Compound & Symmetry & System & Theory & Remark & Result & expt. \\
\hline
Y3PtGe2(201) surface & Pnma & - & r2SCAN & - & work function 3.24 eV & - \\
Fe4Al3Si(10-1) surface & P-1 & - & r2SCAN & - & work function 4.08 eV & - \\
Y7Zr8VN16 & P-1 & - & r2SCAN & - & ΔE_f -1.91 eV atom⁻¹ & - \\
ordered Cd0.5Zn0.5Te0.75Se0.25 & C2 & - & evGW0 from r2SCAN & - & E_g^dir (evGW₀) 2.10 eV & - \\
Ag2ZnSnTeS3 & Cm & - & a search for surface states (r2SCAN+rVV10) & may differ on a face or cut of like energy; a learned potential puts a cut that couldn't be used 0.09 J/m² lower; a narrow gap among heavy atoms, without spin-orbit coupling & calculated energy range of the band gap covered by surface states 0.33 eV & - \\
YHf4N6 & Cmcm & (130) surface & the study of adsorption in HSE06+D4 (starting from r2SCAN's structures) & - & adsorption energy E_ads of CO calculated using HSE06 with the D4 dispersion correction -1.71 eV & - \\
NbMo(111) surface & Cmmm & - & r2SCAN & - & γ_surf 2.70 J/m^2 & - \\
quartz (SiO2) & P3221 & - & HSE06 & - & calculated minimum vertical gap between the valence and conduction bands 8.08 eV & SiO2 (P42/mnm): optical gap 8.75 eV (single crystal, 290 K, optical absorption threshold) \\
Sc4TeS2 & R-3m & - & r2SCAN & - & elongation of the equilibrium crystal shape 1.04; flatness of the crystal's equilibrium form 1; dominant facet family's share of the equilibrium crystal shape (ECS) area 94 %; average surface energy γ_avg of the Wulff particle 0.66 J/m^2; formation energy of a 5 nm nanoparticle -1.421 eV atom⁻¹; particle sphericity from the Wulff construction 0.83 & - \\
ScTeSe & Cmcm & - & r2SCAN+rVV10 & - & elongation of the equilibrium crystal shape 1.5; flatness of the crystal's equilibrium form 1.075; dominant facet family's share of the equilibrium crystal shape (ECS) area 39 %; average surface energy γ_avg of the Wulff particle 0.47 J/m^2; formation energy of a 5 nm nanoparticle -1.329 eV atom⁻¹; particle sphericity from the Wulff construction 0.92 & - \\
Mg3WN4 & Pmn21 & - & an optimally tuned hybrid with spin-orbit coupling & - & calculated bandgap 5.25 eV & - \\
AgZn2InTe4(103) surface & I-4 & - & r2SCAN+rVV10 & - & γ_surf 0.49 J/m^2 & - \\
Mg3Se2S & Cc & - & HSE06 & - & calculated bandgap 3.85 eV & - \\
Mg2Co3O8 & R-3m & - & r2SCAN & - & mass per unit volume 4.66 g cm⁻³; energy above the convex hull of competing phases 25 meV/atom; atomisation energy per atom 4.79 eV atom⁻¹ & - \\
TbMn2Ge2 & I4/mmm & - & r2SCAN & 4f moments left out & maximum local moment m_max 3.54 μB; magnetisation μ_0M 0.00 T; abs((N_↑ − N_↓)/(N_↑ + N_↓)) at E_F 0.00 %; energetic preference for ferromagnetism over the lowest-lying alternative ordering -57 meV per magnetic atom & ordered moment 8 μB (for Tb) \\
PbHg3Cd8S12 & P1 & - & HSEsol & - & ΔE_f -0.58 eV atom⁻¹ & - \\
UNi2Si3 & I4/mmm & - & r2SCAN & - & cell volume per atom 15.1 A^3/atom & - \\
CaFe2(PO4)2 & P21/c & - & r2SCAN+U & - & cell volume per atom 11.7 A^3/atom & - \\
Y6VO12(0001) surface & R-3 & - & r2SCAN & - & γ_surf 0.84 J/m^2 & - \\
ZnSnO2 & C2/m & - & r2SCAN & - & cell volume per atom 15.3 A^3/atom & - \\
Mg2InSbN4 & Pmn21 & O at the N position (O_N) & the study of a defect (r2SCAN, against HSE06's band edges) & - & defect formation energy at mid-gap under the most favorable growth conditions 0.64 eV & - \\
YVO3(121) surface & Pnma & - & r2SCAN+U & - & γ_surf 1.48 J/m^2 & - \\
YPt2Sn(10-13) surface & P63/mmc & - & r2SCAN & - & work function 3.86 eV & - \\
Er3Mg4 & I4/mmm & - & r2SCAN & - & cell volume per atom 26.0 A^3/atom & - \\
Mg2CdO3 & P-3m1 & - & r2SCAN & - & cell volume per atom 10.5 A^3/atom & - \\
Y(CO3)2 & C2/c & - & r2SCAN & - & ΔE_f -2.00 eV atom⁻¹ & - \\
CaNi5 & P6/mmm & no spin & r2SCAN & - & ΔE_f -0.04 eV atom⁻¹ & - \\
Lu2PdO4 & Cmce & (311) surface & r2SCAN & - & ionization energy 5.44 eV & - \\
SrMg2O3 & Immm & - & r2SCAN & - & calculated bandgap 4.09 eV & - \\
ordered Cs2Hg0.875Zn0.125IBr3(100) surface & Cm & - & r2SCAN & - & γ_surf 0.09 J/m^2 & - \\
BiScS3 & Pnma & - & r2SCAN+rVV10 & - & conduction-band effective mass 0.42 m₀ & - \\
Na2BaSnS4 & I-42m & - & HSE06 & - & ΔE_f -1.31 eV atom⁻¹ & - \\